DFT results

[DFT-PBEsol] rock-salt NaF (Fm-3m), +0.75% biaxial strain in the (111) plane: V/N = 12.5 Å3/atom; vs experiment: unstrained NaF (Fm-3m): volume 12.44 Å³/atom (303 K, diffraction)
[EAM (force field)] Al2Cu5Ni (R-3m, #166), -1% (11-20) biaxial strain: V/N = 12.9 Å3/atom
[WC] rhombohedral perovskite AlBiO3, initial structure: P1: theoretical smallest valence-to-conduction band gap at the same k-point = 2.889 eV
[PBE+D3(BJ)] SSeZr (P-3m1, #164), at the lattice parameters of SnSSe (remark: doubtful: differences from other cells or methods may come from unequal k-meshes, smearings or other settings): arithmetic mean of the Voigt and Reuss shear moduli = 23.77 GPa, E_VRH = 56.76 GPa, elastic tensor component C11 = 110.4 GPa, elastic tensor component C12 = 18.55 GPa, elastic tensor component C13 = 6.32 GPa, elastic tensor component C33 = 36.81 GPa
[PET-MAD-S 1.6 (machine-learned potential)] Al2Ga2N3P (Pm, #6): formation enthalpy = -0.82 eV per atom
[DFT-PBE] CaIn2O6Zr (R32, #155), at the lattice parameters of PbIn2ZrO6: theoretical band gap Eg = 2.30 eV
[PW91] ordered Ga0.5Al0.5N (Pm, #6), (100) biaxial strain, ε∥ = +1.5%, ε⊥ = 0: theoretical band gap Eg = 1.61 eV
[PET-OMAD-S (machine-learned potential)] PtSiTi (Pnma, #62): V/N = 14.5 Å3/atom
[TPSS] CoNi3Si8 (P4/mmm, #123): density of states within about 0.4 eV of the Fermi energy = 0.215 states/eV per atom
[PBE+D3(BJ)] WMoSSe3 (P3m1), -3% biaxial strain in the (0001) plane: reciprocal of the direction-averaged inverse hole effective mass = 1.342 m₀, energy difference ΔE with respect to the unstrained lattice = 28.20 meV atom⁻¹, average in-plane stress (tensile positive) = -8.157 GPa
[DFT-r2SCAN] Sr2HfRuO6 (C2/m), +4.5% biaxial strain in the (001) plane, other dimensions held: magnetic moment = 0.20 μB per atom
[PET-OMat-S (machine-learned potential)] Ba2BiO6V (I4/m, #87): V/N = 15.2 Å3/atom